We ran PBEsol on Zr3Al3C5 (P63/mmc) and found that its mean atomic volume is 12 Å3/atom.
When ScBi2FeO6 (R3) (+1% biaxial strain in the (0001) plane) is calculated with PBEsol, the mean atomic volume is 13 Å3/atom.
When SnMgO2 (P4mm) (at 8 GPa) is calculated with r2SCAN+D3(BJ), the mean atomic volume is 14 Å3/atom.
When Sr2TiSnO6 (Fm-3m) is calculated with PET-OMat-S (machine-learned potential), the mean atomic volume is 13 Å3/atom.
We ran PET-MAD-S 1.6 (machine-learned potential) on PbSnO3 (Pm-3m) (at 5 GPa) and found that its mean atomic volume is 13 Å3/atom. Measurements on PbSnO3 (Fd-3m) at ambient pressure find a volume of 15.39 Å³/atom (diffraction).
When ordered CuGa0.5Al0.5O2 (P-3m1) (+3.6% biaxial strain in the (10-10) plane) is calculated with LDA+U, the mean atomic volume is 11 Å3/atom.
We ran PET-MAD-S 1.6 (machine-learned potential) on Al2O3 (aluminum(III) oxide) (R-3) and found that its mean atomic volume is 9 Å3/atom. Experiment gives Al2O3 (R-3c) a volume of 8.49 Å³/atom (298 K, diffraction).
We ran PBE on CdZnO2 (R3m) and found that its mean atomic volume is 15 Å3/atom.